Simulation summary

We ran DFT (PBE) on GaN (space group P-6m2) and found that its D_calc is 6.738 g/cc, its average nearest-neighbor distance is 2.182 Å, its lattice parameter a is 2.980 Å, its c-axis lattice parameter is 2.683 Å and its shortest Ga nearest-neighbor distance is 2.182 Å. In the lab, GaN (P63mc) shows a density of 6.15 g/cm³ (298 K).

When zinc-blende CdS is calculated with BLYP, the isotropic Poisson ratio (VRH) is 0.332, the isotropic aggregate V_P is 4.025 km/s, the v_t (polycrystal) is 2.018 km/s and the Debye temperature (elastic) is 222.9 K. Experimentally, CdS (P63mc) has a Poisson's ratio of 0.364 (isotropic average of measured elastic constants), a transverse speed of sound of 1.79 km/s and a Debye temperature of 215 K (from elastic constants, low-temperature limit, T = 0). Experimentally, CdS (wurtzite, P63mc) has a longitudinal speed of sound of 4.24 km/s.

When Ga₅AlSb₆ (space group P3m1) (under an applied pressure of 1.5 GPa) is calculated with MACE-MPA-0 (machine-learned potential), the volume per atom is 29 Å^3/atom.

When Zn2SeTe (space group Pmc21) is calculated with optB88-vdW (remark: doubtful: it includes the strain energy of another functional's geometry), the total energy with respect to the P3m1-ordered phase is -12.17 meV per atom.

When Cs₂SnICl₅ (space group I4mm) (under biaxial strain of -1.5% in the (100) plane) is calculated with DFT (PBE), the c-axis lattice parameter is 10.50 Å, the D_calc is 3.480 g/cc, the average nearest-neighbor distance is 2.823 Å, the shortest Cl nearest-neighbour distance is 2.462 Å, the first-shell Cl bond distance (max.) is 2.494 Å and the perpendicular strain ε_⊥ along the (100) normal is 1.173 %.

We ran SevenNet-l3i5 (machine-learned potential) on Si₃C₅ (space group P-43m) and found that its volume per atom is 9 Å^3/atom.

When beta-Si₃N₄ (space group P6₃/m) (under an applied pressure of 9 GPa) is calculated with DFT (r2SCAN), the m_e* is 0.49 m0. Experimentally, Si3N4 (amorphous) has an electron mass of 0.5 m_e (film, approximate value).

We ran DFT (r2SCAN) on ordered Hf₀.₂₅Zr₀.₇₅Se₂ (space group P-4m2) and found that its D_calc is 6.246 g/cc, its average nearest-neighbor distance is 2.671 Å, its lattice parameter a is 4.623 Å, its c-axis lattice parameter is 13.48 Å and its average distance from the Se site to its 2 nearest neighbors is 2.671 Å.

We ran WC on MoTiB₂ (space group I4₁md) (using the MoMnB₂ cell parameters) and found that its D(E) averaged from about 0.2 eV below to about 0.2 eV above E_F is 0.211 states/eV per atom.

We ran DFT (LDA) on YVAs2 (space group P4/mmm) (+1.5% biaxial strain in the (001) plane) and found that its calculated bandgap is 0.0 eV.

We ran GW (G0W0@LDA) on cubic BaTiO3 (space group Pm-3m) and found that its calculated bandgap is 3.1 eV. Experiment gives it a band gap of 3.41 eV (thermal gap from high-temperature equilibrium conductivity (above 600 C), conductivity minimum vs PO2).

When D022 NbAl₃ (space group I4/mmm) (under biaxial strain of +0.75% in the (001) plane) is calculated with DFT (PBE), the D(E) averaged from about 0.2 eV below to about 0.2 eV above E_F is 0.134 states/eV per atom.